orthorhombic Ga₈Np₃Rh₃ (Imm2, orthorhombic) by r2SCAN → volume 18.0 Å³/atom
SrCuScS3 (Cmcm) by r2SCAN → volume 20.1 Å³/atom
tetragonal AlO₄V₂ (I4₁md, tetragonal) by r2SCAN+U → volume 10.1 Å³/atom; vs measured: AlO4V2 (Fd-3m): volume = 9.82 Å³/atom (diffraction)
double perovskite CuO₆Sr₂Te by r2SCAN+rVV10 → volume 12.4 Å³/atom; vs measured: volume = 12.49 Å³/atom (diffraction)
orthorhombic AsCa₂F (Pmmn, orthorhombic) by r2SCAN → volume 22.3 Å³/atom
K2NaInAs2 (Ibam) by r2SCAN+rVV10 → volume 28.7 Å³/atom; vs measured: volume = 29.26 Å³/atom (diffraction)
Li8Al4Te (R-3m) by PBE → volume 17.0 Å³/atom
orthorhombic Bi₄O₅S (Pmn2₁, orthorhombic) by r2SCAN+rVV10 → volume 17.2 Å³/atom
orthorhombic Cl₅P (Cmm2, orthorhombic) by r2SCAN+D4 → volume 28.7 Å³/atom
C36 MgNi₂ by r2SCAN → volume 12.8 Å³/atom; vs measured: volume = 13.29 Å³/atom (diffraction)
trigonal AuCrF₆K₂ (P-3m1, trigonal) by r2SCAN+U → volume 17.8 Å³/atom
monoclinic Mo₂NaO₄ (C2/m, monoclinic) by r2SCAN+rVV10 → volume 11.6 Å³/atom